[DFT-PBEsol] TaNb2Mo5 (space group I4/mmm), -0.5% biaxial strain in the (001) plane: cell volume per atom = 16.0 Å³/atom
[PET-OMat-S (machine-learned potential)] Mg2GaPN4 (space group Pmn21), -0.8% biaxial strain in the (001) plane: cell volume per atom = 11.1 Å³/atom
[PET-OMat-S (machine-learned potential)] scheelite-type BaWO4, +3% biaxial strain in the (001) plane: cell volume per atom = 18.2 Å³/atom
[DFT-r2SCAN] MgCN2 (space group R-3m): cell volume per atom = 10.8 Å³/atom
[SevenNet-0 (machine-learned potential)] Ta3W (space group Immm): cell volume per atom = 17.7 Å³/atom
[HSE12s] FeB-type HfSi: cell volume per atom = 17.0 Å³/atom [observed: volume 16.97 Å³/atom (diffraction)]
[DFT-PBEsol] GdYO2F2 (space group C2/m): cell volume per atom = 13.2 Å³/atom
[MACE-MPA-0+D3(BJ) (machine-learned potential)] InGaAl3P5 (space group Imm2), +1% biaxial strain in the (001) plane: cell volume per atom = 21.4 Å³/atom
[HISS] Sc2AlP (space group Cmcm): cell volume per atom = 19.8 Å³/atom
[DFT-HSE06] InB3N4 (space group P-4m2): cell volume per atom = 7.7 Å³/atom
[DFT-PBEsol] BaCuBSe3 (space group C2/m), at 4 GPa: cell volume per atom = 21.2 Å³/atom
[PET-MAD-S 1.6 (machine-learned potential)] Ta2W5 (space group I4/mmm): cell volume per atom = 16.5 Å³/atom
[DFT-r2SCAN] LiBaAlBi2 (space group I-4m2): cell volume per atom = 29.9 Å³/atom
[PET-OMat-S (machine-learned potential)] FeAu2Cu (space group P4/mmm): cell volume per atom = 15.1 Å³/atom
[DFT-PBEsol] pyrite-type PdN2 (space group Pa-3): cell volume per atom = 9.6 Å³/atom
[r²SCAN+D3(BJ)] CaZrO3 (space group R-3): cell volume per atom = 13.5 Å³/atom [observed: CaZrO3 (Pm-3m): volume 12.99 Å³/atom (diffraction)]